intermetallic Mg$_{5}$Pt$_{3}$ (#65); r2SCAN; volume: 16 Å³/atom
GeO$_{6}$Sc$_{2}$Sn (#146); r2SCAN; hole mass (harmonic mean over directions): 2.183 m_e
intermetallic Sc$_{2}$RuNi (#123); LDA; volume: 15 Å³/atom
Al$_{3}$CdInO$_{8}$Zn (#8); optPBE-vdW; volume: 11 Å³/atom
zinc carbodiimide (#122), uniaxially strained by -0.5% along [110]; HSE06; volume: 13 Å³/atom [expt.: unstrained ZnCN2 (I-42d): volume 13.16 Å³/atom (293 K, diffraction)]
wurtzite cadmium monoxide, relaxed from Cmc2_1; TPSS; energy relative to the wurtzite structure: 0.000 meV/atom
BaAg2GaS4 (I-42m); WC; density of states within about 0.2 eV of the Fermi level: 0.395 states/eV per atom
V3GaO8 (Cm), -1.2% uniaxial strain along [010]; r2SCAN (remark: without LO-TO splitting); highest zone-center phonon: 940 cm-1